First-principles data

crystal  symmetry  case  experimental value  method  remark  result
CsRb₂BiF₆  R3  (0001) in-plane biaxial strain of -0.5%  -  r2SCAN  -  calculated direct gap Eg,dir 5.336 eV
Ag₂CuGaF₆  C2/m  -  -  HSE06  doubtful: it relaxed to a cell whose proportions differ from the given one's by over 8%  calculated direct gap Eg,dir 2.795 eV; harmonic average of the effective mass of holes over crystal directions 4.235 m_e
Ga₂AlP₃  I4̄m2  at 1.5 GPa  -  M08-HX  -  calculated direct gap Eg,dir 4.522 eV
Cd2ZrO4  Imma  -  -  HSE06  -  calculated direct gap Eg,dir 3.421 eV
CaO₂  C2/c  +1% strain applied along the [010] axis  -  r2SCAN+D4  -  calculated direct gap Eg,dir 3.735 eV
post-perovskite MgGeO₃  -  -  MgGeO3 (Pbca): optical gap = 5.68 eV (polycrystal, 295 K, diffuse reflectance)  HSE06  -  calculated direct gap Eg,dir 4.819 eV
Ag2SeI4  I4/m  -  -  EV93  -  calculated direct gap Eg,dir 1.665 eV
K₃ClBr₂  P3̄m1  -  -  HSE06  -  calculated direct gap Eg,dir 5.709 eV
KGaPo2  I4/mcm  -  -  HISS  -  calculated direct gap Eg,dir 1.489 eV; harmonic average of the effective mass of holes over crystal directions 0.481 m_e
half-Heusler TiNiGe  F-43m  -  -  LDA  -  calculated direct gap Eg,dir 1.352 eV
ordered Al₀.₅Sc₀.₅N  C2/m  (100) in-plane biaxial strain of -1.5%  -  HSE06  -  calculated direct gap Eg,dir 2.329 eV
Al2TeSe4  I4/m  at 1.5 GPa  -  r2SCAN  -  calculated direct gap Eg,dir 2.041 eV
SrLa₂S₂F₄  I4/mmm  (001) in-plane biaxial strain of -1%  -  evGW@r2SCAN  -  calculated direct gap Eg,dir 4.265 eV
Ba₂YAsO₆  Fm3̄m  -  -  GW (G0W0@HSE06)  -  calculated direct gap Eg,dir 6.299 eV
AlNbO₄  F4̄3m  -  -  B1WC  -  calculated direct gap Eg,dir 6.717 eV
wurtzite MgSe  -  +1.5% biaxial strain parallel to (112̄0), zero out-of-plane strain  unstrained MgSe (zinc blende, F-43m): band gap = 4.05 eV (300 K)  PBEsol  -  calculated direct gap Eg,dir 2.421 eV